Calculated properties

We ran HSE06 on ScGe (scandium germanide) in Cmcm and found that its volume is 19.0 Å³ per atom.
When ordered Ba₀.₅Ca₀.₅Y₂ in P4/mmm is calculated with HSE06, the volume is 39.1 Å³ per atom.
We ran HSE06 on ScNbIn in I4mm and found that its volume is 20.8 Å³ per atom.
When ordered ScAgAl₀.₇₅In₀.₂₅ in Imm2 is calculated with PET-OMat-S (machine-learned potential), the volume is 19.6 Å³ per atom.
When In₃Cr₂NiO₆ (indium chromium nickel oxide) in C2/m is calculated with r2SCAN+rVV10 (remark: not the ground state), the volume is 12.4 Å³ per atom.
We ran TPSS on intermetallic SrMgIn₂ in Fm3̄m and found that its volume is 27.4 Å³ per atom.
When cubic Rb2GeF6 in Fm-3m is calculated with GGA-PBEsol, the volume is 17.2 Å³ per atom. When Rb2GeF6 (P63mc) is measured, the volume is 16.35 Å³/atom (diffraction).
We ran GGA-PBEsol on InGa₆As₅Sb₂ in Imm2 (-2% biaxial strain in the (001) plane) and found that its volume is 24.5 Å³ per atom.
We ran GGA-PBEsol on RbIrF₆ (rubidium iridium fluoride) in R3̄m and found that its volume is 16.7 Å³ per atom.
When intermetallic MoRu₂Co in P4/mmm is calculated with MS2, the volume is 13.0 Å³ per atom.
When Zn₃SnS₄ (zinc tin sulfide) in P4/mmm is calculated with GGA-PBEsol, the volume is 17.8 Å³ per atom.
When intermetallic MnAu₇ in I4/mmm is calculated with MACE-MPA-0 (machine-learned potential) (remark: doubtful), the volume is 17.8 Å³ per atom.
We ran B3LYP on ordered Hg₀.₂₅Zn₀.₇₅S₀.₇₅Se₀.₂₅ in R3m and found that its volume is 23.2 Å³ per atom.
When Zr2TiS3H3I3 in Cm is calculated with MACE-MPA-0+D3(BJ) (machine-learned potential), the volume is 19.1 Å³ per atom.
We ran AM05 on CsBrF2 in R-3m and found that its volume is 32.5 Å³ per atom.
When ordered Ta₁.₅Nb₀.₅VC₃ in P3m1 is calculated with LDA, the volume is 10.2 Å³ per atom.